Calculations on TiWN₂ (R-3m, #166) with PBE yield a length of lattice vector a of 3.006 Å, a unit-cell edge length c of 15.16 Å, a density of 10.90 g/cm3, a mean nearest-neighbour distance of 2.131 Å, a minimum first-shell distance around Ti of 2.115 Å and a maximum first-shell bond length around titanium of 2.115 Å. With PBEsol, we obtain for Li₁₆TaNbP₈O (R3, #146) (+1.5% biaxial strain parallel to (0001)) a length of lattice vector a of 7.117 Å, a unit-cell edge length c of 29.57 Å, a density of 2.492 g/cm3, a mean nearest-neighbour distance of 2.347 Å, a minimum first-shell distance around Nb of 2.355 Å and a maximum first-shell bond length around niobium of 2.372 Å. Calculations on ordered W₀.₅Mo₀.₅O₃ (P4cc, #103) with PBEsol yield a length of lattice vector a of 5.199 Å, a unit-cell edge length c of 7.975 Å, a density of 5.789 g/cm3, a mean nearest-neighbour distance of 1.812 Å, a minimum first-shell distance around W of 1.750 Å and a maximum first-shell bond length around tungsten of 1.896 Å. Calculations on 1T-niobium ditelluride (P-3m1, #164) (+3% biaxial strain parallel to (0001)) with PBE+D3(BJ) yield a length of lattice vector a of 3.743 Å, a unit-cell edge length c of 6.453 Å, a density of 7.382 g/cm3, a mean nearest-neighbour distance of 2.807 Å, a minimum first-shell distance around Nb of 2.807 Å and a maximum first-shell bond length around niobium of 2.807 Å. In experiments on NbTe2 (P-3m1), a = 3.66 Å (nanostructure). In experiments on unstrained NbTe2 (C2/m), the density is 7.6 g/cm³. Calculations on PdPt₃S₃Te (Pm, #6) with PBEsol yield a length of lattice vector a of 6.282 Å, a unit-cell parameter b of 3.589 Å, a unit-cell edge length c of 7.143 Å, a density of 9.439 g/cm3, a mean nearest-neighbour distance of 2.347 Å and a lattice angle β of the conventional cell of 90.50 °. Calculations on ordered Ge₀.₉Si₀.₁ (R3m, #160) (-1% biaxial strain parallel to (0001)) with PBEsol yield a length of lattice vector a of 3.952 Å, a unit-cell edge length c of 49.00 Å, a density of 5.123 g/cm3, a mean nearest-neighbour distance of 2.422 Å, a minimum first-shell distance around Ge of 2.396 Å and a maximum first-shell bond length around germanium of 2.457 Å. Calculations on fcc titanium with PBE yield a length of lattice vector a of 4.109 Å, a density of 4.584 g/cm3, a mean nearest-neighbour distance of 2.905 Å, a minimum first-shell distance around Ti of 2.905 Å and a maximum first-shell bond length around titanium of 2.905 Å. In the lab, Ti (P63/mmc) shows a density of 4.5 g/cm³ (298 K). In the lab, Ti (fcc, Fm-3m) shows a = 4.02 Å (film, nanostructure, nanocrystalline, initial growth stage, ion-beam sputtered). With r2SCAN, we obtain for cubic Rb3Bi (Fm-3m) (-0.75% uniaxial strain along [111]) a length of lattice vector a of 8.983 Å, a density of 4.264 g/cm3, a mean nearest-neighbour distance of 3.867 Å, a minimum first-shell distance around Bi of 3.866 Å, a maximum first-shell bond length around bismuth of 3.898 Å and a strain averaged over the two transverse directions of 0.087 %. As measured, unstrained Rb3Bi (BiF3 type, Fm-3m) has a = 8.98 Å (high-temperature phase, above 503 K). As measured, unstrained Rb3Bi (cubic, Fm-3m) has a density of 4.27 g/cm³ (X-ray density). With PBEsol, we obtain for In₄GaAs₂Sb₃ (Cm, #8) (+1.5% biaxial strain parallel to (100)) a length of lattice vector a of 14.66 Å, a unit-cell parameter b of 4.511 Å, a unit-cell edge length c of 11.02 Å, a density of 5.537 g/cm3, a mean nearest-neighbour distance of 2.641 Å and a minimum first-shell distance around Sb of 2.677 Å. Calculations on Cd₃S₂Se (P3m1, #156) (uniaxial strain ∥ [0001]: +1%) with PBEsol yield a length of lattice vector a of 4.170 Å, a unit-cell edge length c of 20.72 Å, a density of 5.112 g/cm3, a mean nearest-neighbour distance of 2.554 Å, a minimum first-shell distance around Se of 2.610 Å and a maximum first-shell bond length around selenium of 2.642 Å. Calculations on Cu₆GaPb (Pmm2, #25) (uniaxial strain ∥ [100]: -3%) with PBEsol yield a length of lattice vector a of 4.086 Å, a unit-cell parameter b of 5.686 Å, a unit-cell edge length c of 4.667 Å, a density of 10.08 g/cm3, a mean nearest-neighbour distance of 2.540 Å and a minimum first-shell distance around Ga of 2.538 Å. Calculations on Zr₄PtZn (C2/m, #12) (+2% biaxial strain parallel to (001)) with PBEsol yield a length of lattice vector a of 11.54 Å, a unit-cell parameter b of 3.379 Å, a unit-cell edge length c of 6.411 Å, a density of 8.659 g/cm3, a mean nearest-neighbour distance of 2.892 Å and a minimum first-shell distance around Zn of 2.889 Å.